First-principles data

Crystal, Space group, System, Method, Remark, Result, experiment
monoclinic ScSbS2, "C2/c, monoclinic", -, DFT-r2SCAN, -, mean Sb-site bond distance (CN = 2) 2.704 Å, -
monoclinic Cd3ZnHg2O6, "C2/m, monoclinic", "C2/m ordered phase, 67% dissimilar pairs", r2SCANh, -, computed band gap 1.7 eV, -
CH7N7O4, Pc, -0.75% biaxial strain in the (001) plane, r2SCAN+D4, -, V/N 9 Å³/atom, "unstrained CH7N7O4 (Pc): volume = 9.59 Å³/atom (293 K, diffraction)"
LaInHgS3, Cmcm, +0.5% uniaxial strain along [100], DFT-r2SCAN, -, electron effective mass m* 0.55 m_0, -
rhombohedral TlCu2InCl6, "R-3, rhombohedral", -0.75% uniaxial deformation along [11-20], PET-OMat-S (machine-learned potential), -, strain-induced change in total energy 0.044 meV atom⁻¹; uniaxial tensile stress (negative in compression) -0.096 GPa, -
rhombohedral Sr3Bi2O4Te2, "R-3m, rhombohedral", -, SevenNet-l3i5+D3(BJ) (machine-learned potential), -, G_VRH 24.10 GPa; Young's modulus E in the Hill approximation 64.37 GPa; second-order elastic constant C11 105.8 GPa; second-order elastic constant C12 58.78 GPa; second-order elastic constant C13 43.93 GPa; second-order elastic constant C33 87.80 GPa, -
monoclinic Cd3Sn2Se3TeS, "Cm, monoclinic", -, DFT-r2SCAN, -, mh* (harmonic average over directions) 1.355 m_0, -
trigonal BaSbAsO6, "P312, trigonal", -, DD-RSH-CAM, -, computed band gap 6.8 eV, -
α-Zn2V2O7, C2/c, at 1.5 GPa, DFT-r2SCAN, -, V/N 13 Å³/atom, Zn2V2O7 (C2/m) at ambient pressure: volume = 12.71 Å³/atom (diffraction)
rhombohedral Ti7Si4, "R-3m, rhombohedral", -, DFT-PBEsol, -, calculated density 4.438 g/cm^3; mean NN distance 2.587 Å; a 5.333 Å; cell parameter along the c axis 20.39 Å; mean distance between the Si site and its first-shell neighbors 2.650 Å, -
orthorhombic Sr2InBi5, "Cmmm, orthorhombic", "[100], [010] shear strain component = +6.75%", SOGGA11, doubtful, electronic DOS in a window of about ±0.2 eV centered on the Fermi energy 0.616 states/eV per atom, -
tetragonal CdFeRh4Al2, "P4/mmm, tetragonal", -, MACE-MPA-0 (machine-learned potential), -, G_VRH 75.07 GPa; Young's modulus E in the Hill approximation 198.4 GPa; second-order elastic constant C11 300.9 GPa; second-order elastic constant C12 110.4 GPa; second-order elastic constant C13 154.3 GPa; second-order elastic constant C33 228.6 GPa, -
monoclinic HgAsP, "C2, monoclinic", -3.6% uniaxial deformation along [010], DFT-HSE06, -, computed band gap 0.0 eV, -
trigonal FeIr2, "P-3m1, trigonal", up-up-down spin configuration, DFT-PBEsol, doubtful, ΔE vs. the FM-start solution -16.19 meV per Fe atom, -
yavapaiite-type SrGeP2O8, "C2/m, monoclinic", biaxially strained by +1.2% in the (001) plane, DFT-PBEsol, -, photon energy at which the absorption coefficient reaches 10 μm⁻¹ 5.291 eV; power reflection coefficient at 589 nm 8.048 %; index of refraction at 589 nm 1.792; 589 nm extinction coefficient 0.000; index of refraction at 193 nm 1.910; 193 nm extinction coefficient 0.327, -
monoclinic ordered Mn8Sn0.5Ge0.5, "C2/m, monoclinic", +1.2% uniaxial deformation along [010], DFT-r2SCAN, -, V/N 11 Å³/atom, -
SrCd2H6, C2/m, -, vdW-DF3-opt1, doubtful: it includes the strain energy of another functional's geometry, formation energy 0.0 eV per atom, -
cubic Ca3GeO5, "P-43m, cubic", biaxially strained by -1% in the (001) plane, DFT-PBEsol, -, V/N 14 Å³/atom, -
rhombohedral Co3PO7, "R3m, rhombohedral", -, SevenNet-0 (machine-learned potential), not the ground state; without LO-TO splitting, highest Γ-point phonon frequency 885 1/cm, -
orthorhombic Ti3HfNb2GeSi2, "Amm2, orthorhombic", -, DFT-HSE06, doubtful: it includes the strain energy of another functional's geometry, formation energy -0.8 eV per atom, -
monoclinic CF2OS, "P21/c, monoclinic", "ε_biax = -2.25% in the (010) plane, all other strains zero", r2SCANh, -, computed smallest direct gap 4.649 eV, -
monoclinic Ba3IrO6, "C2/m, monoclinic", biaxially strained by +2.4% in the (010) plane, PBEsol0, -, magnetization M 0.3 μB/atom, -
orthorhombic ordered AlP0.25As0.75, "Amm2, orthorhombic", -, rSCAN, -, electron effective mass m* 0.31 m_0, -
CsRbPdSe2, C2/m, C2/m order with 71% unlike pairs, v2-sregTM, -, computed band gap 1.1 eV, -
rhombohedral COSe, "R3m, rhombohedral", -, rVV10, -, G_VRH 4.89 GPa; Young's modulus E in the Hill approximation 12.46 GPa; second-order elastic constant C11 13.07 GPa; second-order elastic constant C12 5.71 GPa; second-order elastic constant C13 2.37 GPa, -
AgGaS2, P3m1, +3% uniaxial strain along [11-20], GLLB-SC, -, mh* (harmonic average over directions) 0.658 m_0, -
monoclinic ordered Sn1.5Si1.5P4, "Pm, monoclinic", -, TASK, -, power reflection coefficient at 589 nm 34.59 %; index of refraction at 589 nm 3.705; 589 nm extinction coefficient 0.722; index of refraction at 193 nm 1.736; 193 nm extinction coefficient 2.374, -
SrBiFeNbO6, R3, -0.75% biaxial strain in the (0001) plane, DFT-HSE06, -, magnetization M 0.4 μB/atom, -
orthorhombic CS2 (carbon disulfide), "Pnma, orthorhombic", under 1.5 GPa pressure, DD-RSH-CAM, -, computed band gap 4.8 eV, -
monoclinic V8CrMo3, "C2/m, monoclinic", -, MACE-MPA-0 (machine-learned potential), -, G_VRH 57.17 GPa; Young's modulus E in the Hill approximation 158.0 GPa; Poisson's ratio (Voigt–Reuss–Hill average) 0.382; polycrystalline longitudinal sound velocity 6.356 km s⁻¹; polycrystalline transverse sound velocity 2.776 km s⁻¹; ΘD (elastic) 387.8 K, -
D03 Mn3Ga, -, under 1.5 GPa pressure, DFT-HSE06, doubtful, V/N 16 Å³/atom, -
rhombohedral SnGe4S3Te2, "R3m, rhombohedral", biaxially strained by +0.8% in the (0001) plane, DFT-PBEsol, doubtful: the gap is so narrow that the bands may be inverted, electron effective mass m* 0.13 m_0, -